First-principles data

According to PBE0, orthorhombic silicon diselenide in Ibam has a calculated E_gap of 3.27 eV. In the lab, SiSe2 (phase not stated) shows a band gap of 2.4 eV.
At the PBEsol+SOC level, cubic Fr₂CsCuF₆ in Fm3̄m shows a highest spin moment of any atom of 1.067 μ_B and a highest atom-resolved orbital moment mL in absolute value of 0.097 μ_B.
At the HSE06 level, SiGeO4 in P1 (at 2 GPa) shows a largest Ge–ligand distance in the first coordination shell of 1.739 angstrom and a relative volume change of -6.772 %.
At the r2SCAN level, rhombohedral ZnSnF₆ (zinc hexafluorostannate) in R3̄ shows a static dielectric constant ε0 of 5.9.
At the PBEsol level, tetragonal Ga₂SSe₂ in I4₁md shows a static dielectric constant ε0 of 8.5.
At the rev-vdW-DF2 level, rhombohedral MnRu₂Sn in R3̄m (on the lattice of MnRu2Ga) shows a calculated E_gap of 0.00 eV.
At the PBEsol+D3(BJ) level, monoclinic SrCaMgSe₃ in C2/c shows a calculated minimum direct band gap of 2.526 eV.
According to vdW-DF3-opt1, Zn5Ag in P4/mmm has a lowest ω_opt(Γ) (< 0 if imaginary) of 29.91 cm⁻¹.
At the HSE06 level, trigonal HfTaN in P3m1 shows an enthalpy of formation of -1.17 eV per atom.
At the PBEsol level, zinc blende manganese(II) telluride shows a V/N of 30.4 Å³/atom. Measurements on MnTe (P63/mmc) find a volume of 26.62 Å³/atom (diffraction).
At the LDA level, orthorhombic CrMo₂Ru₆Si₃ in Immm shows a magnetization M of 0.19 μB per atom.
At the r²SCAN+rVV10 level, SnPtS2Se2 in P-6m2 shows a ρ_calc of 6.776 g/cm3, a ⟨dNN⟩ of 2.593 angstrom, a unit cell dimension a of 3.634 angstrom, a unit-cell edge length c of 11.48 angstrom and an average nearest-neighbor distance at the 6-coordinate Pt site of 2.539 angstrom.
According to evGW0@r²SCAN, SnPtS4 in Imma has a calculated minimum direct band gap of 2.061 eV.
According to PBEsol, thortveitite-type magnesium diphosphate has a Debye temperature from elastic constants of 696.1 K.
According to HSE03, α-titanium (+5.4% shear strain between [0001] and [11-20]) has an electronic density of states near the Fermi level (within about 0.2 eV) of 0.711 states/eV per atom, an average Fermi velocity of 3.650 10⁵ m/s, a strain energy per atom of 10.23 meV/atom and a shear stress component of 3.395 GPa.
According to HSEsol, tetragonal Ti₄Ni₄In₂BiSb in I4̄ (-1.5% biaxial strain in the (001) plane, other dimensions held) has a calculated minimum direct band gap of 0.584 eV, a strain energy per atom of 8.370 meV/atom and a direction-averaged in-plane stress σip (positive for tension) of -5.540 GPa.
According to HSE06, orthorhombic HfCuIn in Immm has a calculated E_gap of 0.00 eV.
According to PBEsol, rhombohedral TaO (tantalum monoxide) in R3̄m (remark: without LO-TO splitting) has a highest optical phonon frequency at Γ of 320 cm⁻¹.
At the r²SCAN+rVV10 level, trigonal Pb₂SiGeC₂ in P3m1 shows a calculated E_gap of 0.00 eV.
At the r2SCAN level, cubic Pt₆AuAs in Fm3̄m shows a ρ_calc of 19.06 g/cm3, a ⟨dNN⟩ of 2.811 angstrom, a unit cell dimension a of 7.951 angstrom and an average nearest-neighbor distance at the 12-coordinate As site of 2.811 angstrom.
At the HSE06+D3(BJ) level, HfNI in P4/nmm shows a calculated E_gap of 2.83 eV.
At the PET-OMat-S (machine-learned potential) level, cubic MgZnSn in F4̄3m shows a lowest ω_opt(Γ) (< 0 if imaginary) of 135.6 cm⁻¹.
At the r2SCAN level, orthorhombic BaCaIrAgN in Imma (+1% biaxial strain in the (001) plane, other dimensions held) shows a lowest ω_opt(Γ) (< 0 if imaginary) of 16.44 cm⁻¹.
At the EAM (force field) level, trigonal Fe₃PtNi₂ in P3m1 (remark: without LO-TO splitting) shows a highest optical phonon frequency at Γ of 290 cm⁻¹.